First-principles data

| Compound | Symmetry | Case | Method | Remark | Result | experiment |
|---|---|---|---|---|---|---|
| Rb₄SSe | R-3m | - | PET-OMAD-S+D3(BJ) (machine-learned potential) | - | compression modulus 19 GPa | - |
| SbInSe₃ | R3c | - | HSE12s | - | calculated electronic band gap 1.5 eV | SbInSe3 (Pnma): band gap 0.92 eV (optical measurement) |
| HfZr₃Pt₂N₂ | P3m1 | - | DFT-r2SCAN | - | density of electronic states g(E) within roughly 0.2 eV on either side of the Fermi level 0.707 states/eV per atom | - |
| SnPbGe₃Si₃ | Pm | +1.6% (001) biaxial strain, out-of-plane dimension fixed | WC | - | E_strain 5.468 meV/atom; mean in-plane normal stress in the tension-positive convention 2.150 GPa | - |
| LiAu | P4/mmm | 3/3 superlattice | DFT-r2SCAN | - | density of electronic states g(E) within roughly 0.4 eV on either side of the Fermi level 0.254 states/eV per atom | - |
| Sr₂Au₃Si | R-3m | - | DFT-PBEsol | - | elastic stiffness coefficient c33 121.8 GPa; elastic stiffness coefficient c44 28.70 GPa; Poisson's ratio (Voigt–Reuss–Hill average) 0.326; longitudinal sound velocity vl (polycrystalline) 3.434 km s⁻¹; transverse acoustic velocity vT in polycrystalline form 1.747 km s⁻¹; Debye temperature (elastic) 210.2 K | - |
| AlTaW₄ | Cmmm | - | EAM (force field) | without LO-TO splitting | highest Γ-point phonon frequency 291 cm^-1 | - |
| Nb₃Ti₂Mo₄ | P-3m1 | in the Nb₃W₂Mo₄ lattice | DFT-r2SCAN | - | average nearest-neighbour interatomic distance 2.708 Å; mean Ti-site bond distance (CN = 14) 2.950 Å | - |
| Pd₇Zn | I4/mmm | - | DFT-HSE06 | - | calculated electronic band gap 0.0 eV | - |
| AgRhF₄ | Cmmm | - | HSE06+D3(BJ) | - | calculated electronic band gap 3.0 eV | - |
| ZnAl2Se4 | I-42m | +1% biaxial strain in the (110) plane | DFT-PBEsol | without LO-TO splitting | highest Γ-point phonon frequency 400 cm^-1 | - |
| CsLiS | P-6m2 | - | MACE-MPA-0 (machine-learned potential) | - | lowest Γ-point phonon frequency excluding acoustic modes (imaginary reported as negative) 85.12 cm^-1 | - |